Computed values

formula & space group & case & method & remark & result & measured \\
\hline
AgInPI & R3m & - & PET-OMat-S (machine-learned potential) & - & V/N 25.4 Å³/atom & - \\
Zr2Te3 & R-3 & under uniaxial strain of +1.5% in the [0001] direction & DFT (PBE) & - & density of states within about 0.2 eV of the Fermi energy 0.474 states/eV per atom & - \\
Zn2PBr & P3m1 & - & PBE+D3(BJ) & - & V/N 23.5 Å³/atom & - \\
AlAsO4 & I-4 & biaxial ε∥ = +0.8%, (001) plane & MACE-MPA-0+D3(BJ) (machine-learned potential) & - & V/N 16.8 Å³/atom & unstrained AlAsO4 (P3121): volume 13.68 Å³/atom (diffraction) \\
K2Ag2SeTe & P4mm & under uniaxial strain of +1.6% in the [001] direction & PET-OMat-S+D3(BJ) (machine-learned potential) & - & strain energy per atom 0.825 meV/atom; uniaxial tensile stress (negative in compression) 0.611 GPa & - \\
beta-K2SO4-type Ba2SiO4 & - & under 6 GPa pressure & DFT (PBEsol) & - & longest O–neighbour distance in the first coordination sphere 1.643 angstrom; volumetric strain -6.342 % & - \\
GeSi2N4 & Pm & biaxial ε∥ = -3%, (100) plane & RPBE & - & effective mass of electrons 0.44 mₑ & - \\
Zr2RhGa & Pmmm & - & DFT (LDA) & - & density of states within about 0.2 eV of the Fermi energy 0.894 states/eV per atom; average electron speed at the Fermi level 3.620 10⁵ m/s & - \\
perovskite-type Mn4C & - & -3% equibiaxial strain in (111), other strain components zero & TPSS & doubtful & density of states within about 0.2 eV of the Fermi energy 0.695 states/eV per atom; electron spin polarization in an energy window around EF 44.10 %; maximum local spin moment 3.267 μB & - \\
Co2Sn & P63/mmc & under 6 GPa pressure & MACE-MPA-0 (machine-learned potential) & - & V/N 13.3 Å³/atom & Co2Sn (P63/mmc) at ambient pressure: volume 12.62 Å³/atom (diffraction) \\
InNbO4 & Cmmm & - & HSE06@PBE & - & calculated min. direct gap 4.054 eV & - \\
SnCl4 & P2/c & - & vdW-DF-cx & - & calculated bandgap energy 1.96 eV & - \\
PbTiO3 & R3m & under uniaxial strain of +1% in the [0001] direction & DFT (PBE) & - & V/N 13.0 Å³/atom & unstrained PbTiO3 (P4mm): volume 12.63 Å³/atom (diffraction) \\
GeSi5N8 & Pm & biaxial ε∥ = +1%, (010) plane & GFN1-xTB (tight binding) & - & strain energy per atom 2.741 meV/atom; mean in-plane normal stress in the tension-positive convention 3.756 GPa & - \\
HgTe & P3221 & - & DFT (PBEsol) & - & compression modulus 32 GPa & HgTe (zincblende, F-43m): bulk modulus 43 GPa \\
GeO2 & P6322 & - & DFT (PBE) & - & mh* (harmonic average over directions) 2.507 mₑ & - \\